Crystal; Space group; Case; Method; Remark; Result; measured
HfK2BaSe3S; P1; -; MACE-MPA-0 (machine-learned potential); -; "VRH shear modulus G 8.74 GPa; VRH Young's modulus 22.90 GPa; Poisson's ratio (Hill) 0.311; aggregate compressional wave velocity V_P 2.804 km s⁻¹; transverse sound velocity v_t of the polycrystalline aggregate 1.469 km s⁻¹; elastic Debye temperature θ_D 151.0 K"; -
PbSi2CGe2; P3m1; -; WC; -; E_form 0.41 eV per atom; -
Ge7Sn; Cm; -; SevenNet-0 (machine-learned potential); -; mean atomic volume 25.3 Å³/atom; -
BaPbWO6; P312; -; CHGNet 0.3.0+D3(BJ) (machine-learned potential); -; lowest zone-centre optic mode frequency (negative when imaginary) 81.96 cm-1; -
Al2SrO4; Pnma; lattice parameters set to CaAl2O4 values; hybrid DFT (HSE06); -; calculated bandgap 6.33 eV; unstrained Al2SrO4 (P21): band gap 6.5 eV
MoWTa2; P4/mmm; -; LAK; -; calculated bandgap 0.00 eV; -
Cu2SrGeS3Se; P1; -; DFT (r2SCAN); -; "hole conductivity effective mass (directional harmonic mean) 1.038 mₑ; VRH shear modulus G 20.12 GPa; VRH Young's modulus 52.31 GPa; maximum zone-centre phonon frequency ω_max of the modelled cell 395.7 cm-1; Poisson's ratio (Hill) 0.300; aggregate compressional wave velocity V_P 4.009 km s⁻¹"; -
spinel CdIn2O4; Fd-3m; +2.4% biaxial strain in the (111) plane, other dimensions held; DFT (PBEsol); -; "strain energy per atom 15.16 meV atom⁻¹; mean in-plane stress σ_∥ (positive = tensile) 6.921 GPa"; -
SnTi2GeO8; Cmmm; -; DFT (r2SCAN); -; conduction-band effective mass 0.69 mₑ; -
Fe2Ni3Cu; P4/mmm; -; DFT (r2SCAN); -; lowest zone-centre optic mode frequency (negative when imaginary) 105.0 cm-1; -
Nb2TiSi2C5; P3m1; lattice parameters set to ZrNb2Si2C5 values; DFT (PBEsol); -; DOS near E_F (about ±0.2 eV) 0.388 states/eV per atom; -
CdScLaMg; F-43m; -; hybrid DFT (HSE06); -; E_form -0.21 eV per atom; -
Cd2Si2AsP3; C2; -; hybrid DFT (HSE06); -; mean atomic volume 21.9 Å³/atom; -
GaS; Pnnm; -; WC; -; calculated direct band gap 2.093 eV; GaS (hexagonal layered, P63/mmc): smallest direct gap 3.1 eV
Mn2Zr; I4/mmm; -; DFT (r2SCAN); -; "DOS near E_F (about ±0.2 eV) 1.053 states/eV per atom; mean Fermi velocity ⟨v_F⟩ 3.070 10⁵ m/s"; -
La3Ni2Au; P4/mmm; -; hybrid DFT (HSE06); -; "DOS near E_F (about ±0.2 eV) 0.728 states/eV per atom; VRH shear modulus G 16.29 GPa; VRH Young's modulus 45.17 GPa; C11 105.8 GPa; C12 42.92 GPa; C13 47.62 GPa"; -
Sn7C; Pmm2; +1.5% strain along [001], no Poisson relaxation; DFT (r2SCAN); -; "DOS near E_F (about ±0.2 eV) 0.158 states/eV per atom; strain energy per atom 1.610 meV atom⁻¹; stress along the uniaxial loading direction (positive for tension) 1.129 GPa"; -
ZnAuPtSr; R3m; lattice parameters set to SrPtCuZn values; DFT (PBEsol); doubtful; mean Fermi velocity ⟨v_F⟩ 6.952 10⁵ m/s; -
PbS2; Fd-3m; -; hybrid DFT (HSE06); -; mean atomic volume 26.2 Å³/atom; -
HgNa2SiSe4; I-42m; -; HISS; without LO-TO splitting; highest Γ-point phonon frequency 427 cm-1; -
Pb2TlCsCl6; R3; -; LAK; -; conduction-band effective mass 1.10 mₑ; -
Al5As3Sb2; Imm2; +3% biaxial strain in (001), no Poisson relaxation; SCAN; -; "strain energy per atom 19.99 meV atom⁻¹; mean in-plane stress σ_∥ (positive = tensile) 4.014 GPa"; -
BeS; P42/mnm; -; HISS; doubtful: it includes the strain energy of another functional's geometry; energy difference ΔE with respect to the wurtzite phase 54.41 meV atom⁻¹; -
Cd2AgSc; Fm-3m; under biaxial strain of +0.8% in the (111) plane; hybrid DFT (HSE06); -; "DOS near E_F (about ±0.2 eV) 0.406 states/eV per atom; mean Fermi velocity ⟨v_F⟩ 6.600 10⁵ m/s; strain energy per atom 1.299 meV atom⁻¹; mean in-plane stress σ_∥ (positive = tensile) 1.305 GPa"; -